Calculated properties

With G0W0+BSE, we obtain for AgNaF2 (P6_3/mmc) a binding energy of the lowest direct exciton of 1.522 eV and a refractive index at 589 nm with excitons of 1.587.
Calculations on PbC2N2S2 (P-1) with HSE06+BSE yield a binding energy of the lowest direct exciton of 0.758 eV, an energy of the lowest bright exciton of 3.286 eV and a refractive index at 589 nm with excitons of 2.548.
With HSE06+BSE, we obtain for N (Immm) a binding energy of the lowest direct exciton of 6.397 eV, an energy of the lowest bright exciton of 7.637 eV and a refractive index at 589 nm with excitons of 1.397. In experiments on N2 (solid), the refractive index is 1.22 (4 K).
With HSE06+BSE, we obtain for Zr3GeO8 (I-42m) a binding energy of the lowest direct exciton of 0.562 eV, an energy of the lowest bright exciton of 5.499 eV and a refractive index at 589 nm with excitons of 2.236.
With HSE06+BSE, we obtain for PbAgCl3 (Pm) a binding energy of the lowest direct exciton of 0.788 eV, an energy of the lowest bright exciton of 3.492 eV and a refractive index at 589 nm with excitons of 2.088.
With G0W0+BSE, we obtain for beta-cristobalite SiO2 (I-42d) (+3% shear strain between [110] and [001]) a binding energy of the lowest direct exciton of 1.379 eV and a refractive index at 589 nm with excitons of 1.501. Experiment gives unstrained SiO2 (quartz, P3121) a refractive index of 1.553 (at 589.3 nm, 293 K). Experiment gives unstrained SiO2 (α-quartz, P3121) an exciton binding energy of 0.6 eV (single crystal, approximate, absorption edge minus first exciton peak).
Calculations on ordered Zr0.75Ti0.25O2 (P-43m) (+1.6% biaxial strain in the (001) plane) with HSE06+BSE yield a binding energy of the lowest direct exciton of 0.593 eV, an energy of the lowest bright exciton of 4.515 eV and a refractive index at 589 nm with excitons of 2.363.
With G0W0+BSE, we obtain for h-BN a binding energy of the lowest direct exciton of 0.842 eV, an energy of the lowest bright exciton of 5.734 eV and a refractive index at 589 nm with excitons of 2.103. In the lab, it shows an exciton binding energy of 130 meV (hexagonal) and a refractive index of 1.952 (3-coordinated, at 589 nm, mean over crystal directions).
Calculations on RbCs3N6I2 (P4) with HSE06+BSE yield a binding energy of the lowest direct exciton of 2.603 eV, an energy of the lowest bright exciton of 4.458 eV and a refractive index at 589 nm with excitons of 1.861.
Calculations on ScNaGeO4 (I-4) with G0W0+BSE yield a binding energy of the lowest direct exciton of 1.056 eV and a refractive index at 589 nm with excitons of 1.676.
With HSE06+BSE, we obtain for AgBC4N4 (P-43m) a binding energy of the lowest direct exciton of 1.908 eV, an energy of the lowest bright exciton of 4.280 eV and a refractive index at 589 nm with excitons of 1.732.
Calculations on MnHfF6 (R-3) (on the lattice of MnTiF6) with HSE06+BSE yield a binding energy of the lowest direct exciton of 1.947 eV, an energy of the lowest bright exciton of 4.656 eV and a refractive index at 589 nm with excitons of 1.522.
With HSE06+BSE, we obtain for SO2 (Aea2) (at 2 GPa) a binding energy of the lowest direct exciton of 3.270 eV and an energy of the lowest bright exciton of 1.689 eV.
With HSE06+BSE, we obtain for InPO4 (I-4) a binding energy of the lowest direct exciton of 1.620 eV, an energy of the lowest bright exciton of 4.316 eV and a refractive index at 589 nm with excitons of 1.633. Experimentally, InPO4 (orthorhombic, Cmcm) has a refractive index of 1.618 (middle principal value).
Calculations on hafnon (HfSiO4) (+2% biaxial strain in the (110) plane, other dimensions held) with HSE06+BSE yield a binding energy of the lowest direct exciton of 1.018 eV, an energy of the lowest bright exciton of 6.347 eV and a refractive index at 589 nm with excitons of 2.021.
With HSE06+BSE, we obtain for K3LuV2O8 (P-3m1) (remark: doubtful) a binding energy of the lowest direct exciton of 2.405 eV, an energy of the lowest bright exciton of 3.153 eV and a refractive index at 589 nm with excitons of 1.877.
Calculations on LiNa3H4Se4 (P1) with HSE06+BSE yield a binding energy of the lowest direct exciton of 0.817 eV, an energy of the lowest bright exciton of 2.914 eV and a refractive index at 589 nm with excitons of 2.058.
Calculations on ZrSiO4 (I41/amd) (+3% biaxial strain in the (110) plane) with HSE06+BSE yield a binding energy of the lowest direct exciton of 0.868 eV, an energy of the lowest bright exciton of 5.655 eV and a refractive index at 589 nm with excitons of 2.054. Experiment gives unstrained ZrSiO4 (zircon, I41/amd) a refractive index of 1.94 (at 589 nm, mean over optical directions).
With G0W0+BSE, we obtain for HBr phase III (at 1 GPa) a binding energy of the lowest direct exciton of 0.951 eV, an energy of the lowest bright exciton of 6.193 eV and a refractive index at 589 nm with excitons of 1.811.
With G0W0+BSE, we obtain for SrH2CaO2BrCl (Cm) (on the lattice of SrH2PbO2BrCl) a binding energy of the lowest direct exciton of 0.667 eV, an energy of the lowest bright exciton of 6.039 eV and a refractive index at 589 nm with excitons of 1.768.
Calculations on KClF2 (C2/m) with HSE06+BSE yield a binding energy of the lowest direct exciton of 4.822 eV.
With HSE06+BSE, we obtain for orthorhombic YLaO3 (at 9 GPa) (remark: doubtful) a binding energy of the lowest direct exciton of 0.579 eV, an energy of the lowest bright exciton of 5.881 eV and a refractive index at 589 nm with excitons of 2.091.
With HSE06+BSE, we obtain for wolframite-type MoMgO4 a binding energy of the lowest direct exciton of 0.932 eV, an energy of the lowest bright exciton of 3.111 eV and a refractive index at 589 nm with excitons of 2.302. Measurements on MoMgO4 (C2/m) find a refractive index of 1.84 (powder, at 589 nm, greatest principal value, grain immersion in white light).
Calculations on YBO2S (Cmc2_1) with G0W0+BSE yield a binding energy of the lowest direct exciton of 0.902 eV, an energy of the lowest bright exciton of 4.538 eV and a refractive index at 589 nm with excitons of 1.952.